Simulation summary

1. C22H18N4O6S2 in P21/c, monoclinic: HSE06+D3 a-axis length 14.03 Å, length of lattice vector b 5.102 Å, c-axis lattice parameter 17.05 Å, ρ 1.609 g/cm^3, mean nearest-neighbour distance 1.198 Å, β (conventional cell) 122.6 degrees [experiment: a = 14.149 Å (single crystal, 123 K, single-crystal X-ray diffraction, on the paper's own axes)]
2. Pt3NiGe4 in Pm, monoclinic: PET-OMat-S (machine-learned potential) (remark: without LO-TO splitting) top zone-centre optical mode 255 cm-1
3. Ta5MoCo4 in P4/mmm, tetragonal: DFT-r2SCAN V/N 15 Å3/atom
4. Ag2GeS2Te in Imm2, orthorhombic: PBE0-1/3 theoretical VBM–CBM gap 2.2 eV
5. RuCo2AlC in P4/mmm, tetragonal: optPBE-vdW net spin moment 0.2 μ_B/atom
6. MnS2 in R-3m, on the lattice of TiS2: r2SCAN+rVV10 theoretical VBM–CBM gap 0.5 eV [experiment: unstrained MnS2 (Pa-3): band gap = 2.0 eV (approximate value quoted from Zhou et al.)]
7. CuS2C2O6F6 in P-1, triclinic, -1% uniaxial strain along [010]: r2SCAN+D3(BJ) distance from sulfur to the furthest atom in its first coordination sphere 1.461 Å, mean transverse strain ε_trans 0.190 %
8. V2S5 in Pmmn: rVV10 harmonic mean of the directional hole effective masses 1.024 m0
9. VW4S6Se4 in P3m1, trigonal: optB88-vdW theoretical VBM–CBM gap 0.0 eV
10. Zr6FeCd5 in Immm, orthorhombic, at 4 GPa: r2SCAN+SOC V/N 20 Å3/atom
11. La2RhIn4Pb2 in I4/mmm, tetragonal: rMS-RPBEl electronic DOS in a window of about ±0.2 eV centered on the Fermi energy 0.406 states/eV per atom
12. AuCu7 in Fm-3m: WC Hill-averaged Poisson ratio 0.353, isotropic aggregate V_P 4.701 km/s, speed of sound (shear waves, polycrystal) 2.239 km/s, θ_D^el 325.7 K